Q: What does mBJ give for B1 PbS?
A: The computed lowest direct bandgap is 1.182 eV.
In experiments on it, the smallest direct gap is 0.41 eV (rocksalt, 300 K, direct).

Q: What does r²SCAN give for CaC2 (P-1, triclinic) (started as P-1 (form 2)) (remark: doubtful: it includes the strain energy of another functional's geometry)?
A: The formation energy is -0.20 eV per atom.
In experiments on CaC2 (C11, I4/mmm), the formation enthalpy is -59.8 kJ/mol, or -0.207 eV/atom (298 K).

Task: estimate the PBEsol result for Pb3SnHgS5 (R3m).
Answer: mean atomic volume 24.1 Å^3/atom

Q: What does LDA (VWN) give for Cu5PtNi2 (I4/mmm, tetragonal)?
A: The average DOS within approximately ±0.2 eV of the Fermi level is 0.787 states/eV per atom.

Q: What does HSE12s give for MgAg5Al4 (P4/mmm, tetragonal)?
A: The computed band gap E_g is 0.00 eV.

Q: What does PET-OMAD-S+D3(BJ) (machine-learned potential) give for YTa7O19 (P-6c2, hexagonal) (+0.5% biaxial strain in the (0001) plane)?
A: The E_strain is 0.820 meV per atom and the avg. in-plane stress (+ = tension) is 2.148 GPa.

Task: estimate the PET-OMat-S (machine-learned potential) result for V4CrMn3 (P4/mmm, tetragonal).
Answer: mean atomic volume 12.0 Å^3/atom

Q: What does r²SCAN give for TiCoSn (P-62m, hexagonal) (on the lattice of ZrCoSn)?
A: The average DOS within approximately ±0.2 eV of the Fermi level is 0.487 states/eV per atom.

Q: What does HSE06 give for CaAl2As2 (R-3m)?
A: The formation energy is -0.81 eV per atom.

Task: estimate the PET-MAD-S 1.6 (machine-learned potential) result for TaRuCu3Pt (Cm, monoclinic) (Cm order with 33% unlike pairs).
Answer: formation energy -0.07 eV per atom

Task: estimate the PBEsol result for Y4CoCuPd (P2/m).
Answer: lowest optical-branch frequency at the BZ center (negative for an imaginary mode) 41.26 cm⁻¹

Q: What does LDA give for MnPdP (Pmmn, orthorhombic) (spins 90° spiral) (remark: doubtful: it includes the strain energy of another functional's geometry)?
A: The ΔE vs. the calculation with initially parallel spins is 111.4 meV per Mn atom.

Q: What does GFN1-xTB (tight binding) give for Ga6NP4As (P3m1, trigonal) (remark: without LO-TO splitting)?
A: The top zone-centre optical mode is 434 cm⁻¹.

Q: What does r²SCAN+rVV10 give for PtS2 (P63mc) (on the lattice of PbS2)?
A: The average nearest-neighbour interatomic distance is 2.466 angstrom and the mean distance d_avg of the 6 nearest atoms from the Pt site is 2.466 angstrom.

Task: estimate the r²SCAN+rVV10 result for CaO.
Answer: theoretical density 3.379 g/cc, average nearest-neighbour interatomic distance 2.397 angstrom, lattice parameter a 4.795 angstrom and mean distance d_avg of the 4 nearest atoms from the Ca site 2.397 angstrom
In the lab, CaO (Fm-3m) shows a density of 3.4 g/cm³ (lime, cubic) and a = 4.811 Å (cubic, powder, phase in biochar gasified at 700 C, XRD Rietveld refinement).

Task: estimate the r²SCAN-L result for Ca2AgHgAs2 (P-6m2, hexagonal) (on the lattice of Ca2AgAuAs2).
Answer: average DOS within approximately ±0.2 eV of the Fermi level 0.509 states/eV per atom

Task: estimate the mBEEF result for LuFeSi (Pnma).
Answer: average DOS within approximately ±0.4 eV of the Fermi level 0.948 states/eV per atom

Q: What does HSE06 give for Ti2TeSe6 (C2/m, monoclinic)?
A: The computed band gap E_g is 0.46 eV.

Task: estimate the HSE06 result for Sr2Co2CuO5 (Amm2) (remark: doubtful: the cells may be in different spin or electronic states, so their differences needn't come from the stated change).
Answer: largest local spin magnetic moment μ_spin 2.646 Bohr magnetons

Q: What does r²SCAN give for ZnAl2GeN4 (Pm, monoclinic) (on the lattice of ZnAl2SnN4)?
A: The average nearest-neighbour interatomic distance is 1.914 angstrom and the mean distance d_avg of the 4 nearest atoms from the Ge site is 1.928 angstrom.

Task: estimate the r²SCAN result for UCr2 (Fd-3m, cubic) (remark: without LO-TO splitting).
Answer: top zone-centre optical mode 381 cm⁻¹

Q: What does PBEsol give for YbMn2Ge2 (I4/mmm, tetragonal) (-1.6% biaxial strain in the (001) plane) (remark: not the ground state; 4f moments left out)?
A: The total magnetic moment per atom is 0.76 μ_B/atom.

Task: estimate the HISS result for CoGe2 (C2/m, monoclinic) (+2% biaxial strain in the (001) plane).
Answer: average DOS within approximately ±0.2 eV of the Fermi level 0.337 states/eV per atom

Task: estimate the r²SCAN result for TaTi2 (Fd-3m) (on the lattice of TaV2).
Answer: computed band gap E_g 0.00 eV

Q: What does PBEsol give for Mn3Fe2Ni2 (Imm2) (at 10 GPa) (remark: doubtful)?
A: The lattice parameter a is 2.400 angstrom, the unit-cell parameter b is 3.461 angstrom, the c-axis lattice parameter is 16.93 angstrom, the theoretical density is 9.305 g/cc, the average nearest-neighbour interatomic distance is 2.388 angstrom and the shortest Ni–neighbor distance in the first coordination shell is 2.379 angstrom.

Q: What does PBEsol give for FeMnPtAu5 (Pmm2)?
A: The total magnetic moment per atom is 0.90 μ_B/atom.

Task: estimate the PBEsol result for LuNi5 (P6/mmm, hexagonal) (+3% uniaxial strain along [0001]).
Answer: lattice parameter a 4.726 angstrom, c-axis lattice parameter 4.013 angstrom, theoretical density 10.02 g/cc, average nearest-neighbour interatomic distance 2.445 angstrom, shortest Lu–neighbor distance in the first coordination shell 2.729 angstrom and longest Lu–neighbour distance in the first coordination sphere 3.100 angstrom
Experiment gives unstrained LuNi5 (P6/mmm) a = 4.834, c = 3.969 Å (diffraction).

Q: What does r²SCAN give for Ta11Cr (Cmmm, orthorhombic) (+2.4% biaxial strain in the (001) plane)?
A: The longest Cr–neighbour distance in the first coordination sphere is 2.824 angstrom and the out-of-plane strain ε_⊥ for the (001) orientation is -2.755 %.

Task: estimate the HSE12s result for MnIrCoSn (F-43m).
Answer: K_0 145 GPa

Q: What does HSE06 give for MgNiGaO4 (Imma, orthorhombic)?
A: The largest local spin magnetic moment μ_spin is 0.883 Bohr magnetons.

Task: estimate the rev-vdW-DF2 result for BaPd2Ga (R-3m, rhombohedral) (-0.5% biaxial strain in the (0001) plane).
Answer: average DOS within approximately ±0.2 eV of the Fermi level 0.474 states/eV per atom and mean Fermi speed 5.136 10⁵ m/s

Task: estimate the evGW0@PBEsol result for monoclinic AlNbO4 (C2/m, monoclinic) (-0.75% uniaxial strain along [010]).
Answer: computed lowest direct bandgap 6.508 eV